Simulation summary

When CdI2-type HfS2 is calculated with HSE06+D3, the calculated Eg (direct) is 2.67 eV, the D_calc is 6.32 g/cc and the signed distance to the hull of all other phases (positive above) is -80 meV atom⁻¹. In the lab, HfS2 (P-3m1) shows a density of 6.03 g/cm³ (hexagonal, theoretical density).
We ran r2SCAN+D4 on rhombohedral TiSe2 in R-3m (wavelength: 700, thickness: 10) (remark: only rough, in a semimetal) and found that its intermediate-to-maximum principal plasma frequency ratio is 1.
We ran Boltzmann equation in r2SCAN on MgF2 in Pa-3 and found that its r2SCAN coherence fraction κC/(κP + κC) at 300 K is 9.00 %, its κph anisotropy ratio (max/min, 300 K, r2SCAN-BTE) is 1.00, its r2SCAN BTE phonon thermal conductivity κph in the direction of poorest heat conduction at 300 K is 9.76 W m-1 K-1, its mean phonon Γ/ω (r2SCAN, 300 K) is 1.7 % and its lattice thermal conductivity (κxx + κyy + κzz)/3 at 300 K (r2SCAN, BTE) is 9.76 W m-1 K-1. When MgF2 (P42/mnm) is measured, the thermal conductivity is 15 W/(m K) (293 K).
We ran Meep, on r2SCAN with the gap of G0W0@r2SCAN on orthorhombic BaBiO2I in Pnma (gap: G0W0, wavelength: 193, period: 100, width: 30, height: 150) and found that its wire-grid polarizer extinction ratio at 193 nm is 37.4 dB and its wire-grid transmittance T at λ = 193 nm is 21 %.
We ran r2SCAN with the coupling to phonons on trigonal ScAsS in P3m1 (spin-orbit: if heavy) and found that its γ (r2SCAN, with SOC correction if any) is 2.03 mJ/(mol K²).
When orthorhombic Ge3Si3As in Pnma (start: r²SCAN) is calculated with G0W0@r2SCAN, the inelastic lifetime τ of 2 eV electrons in the G0W0 approximation is 4.9 fs, the G0W0 electron inelastic scattering length at 2 eV is 2.6 nm, the hot-hole lifetime at 2 eV (G0W0) is 20.7 fs, the hot-hole inelastic mean free path λh at 2 eV from one-shot GW is 11.5 nm and the G0W0 electron inelastic scattering length at 5 eV is 1.4 nm.
We ran r2SCAN+rVV10 on CaGa2Ge2As2 in R-3m and found that its cell volume per atom is 22.6 Å³/atom.
We ran HSE06 hybrid DFT on zinc-blende GaN and found that its formation energy is -0.55 eV/atom. Experimentally, GaN (P63mc) has a formation enthalpy of -160 kJ/mol.
When rhombohedral MgMnAl2O6 in R3 (temperature: 300) is calculated with r2SCAN+U, the four-phonon scattering fraction for heat-carrying modes at 300 K from the Boltzmann transport equation with r2SCAN+U is 2.4 % and the Λ50 (r2SCAN+U phonon BTE, 300 K) is 59.5 nm.
We ran HSE06 hybrid DFT on orthorhombic MgGeN2 in Pna2_1 and found that its calculated VBM–CBM gap is 4.18 eV. Experiment gives MgGeN2 (Pna21) a band gap of 4.28 eV (film, optical transmittance).
We ran r2SCAN meta-GGA on rhombohedral Sc2NS in R-3m and found that its electrical resistivity due to phonon scattering at 300 K in the direction of highest conductivity, calculated with r²SCAN is 21.93 μΩ·cm, its resistivity ratio of the least conductive to the most conductive direction at the r2SCAN level is 1.80, its r2SCAN electron-phonon resistivity at 77 K in the Ziman approximation is 1.46 μΩ·cm, its temperature coefficient of resistivity (TCR) due to electron-phonon scattering at 300 K, calculated with r2SCAN is 0.443 % per K, its Drude relaxation time at 300 K (r2SCAN) is 10.1 fs and its plasma energy ħω_p (r2SCAN) is 4.33 eV.
When Ag4CuI5 in P-1 is calculated with r2SCAN+rVV10, harmonic, the r2SCAN minimum phonon frequency ω_min over cell-doubling modes (< 0 if imaginary) is 13 cm-1, the highest optical phonon frequency at the Gamma point calculated with r2SCAN without LO/TO splitting is 143 cm-1, the r2SCAN wavenumber of the lowest Γ-point optical phonon (negative when imaginary) is 18 cm-1, the average phonon frequency ⟨ω⟩ calculated with r2SCAN is 78 cm-1, the zero-point energy EZP from r2SCAN phonons is 14.6 meV atom⁻¹ and the ratio of the frequencies just above and just below the lowest phonon gap in r2SCAN (1 for a gapless spectrum) is 1.